DFT results

At the r²SCAN+U level, vacancy-ordered double perovskite cesium hexachlorohafnate shows a heat of formation of -2.33 eV/atom.

According to r2SCAN, Sr2Sb2O2S3 [#15] has a calculated energy gap of 2.22 eV. When Sr2Sb2O2S3 (P21/c) is measured, the band gap is 2.44 eV (powder, diffuse reflectance).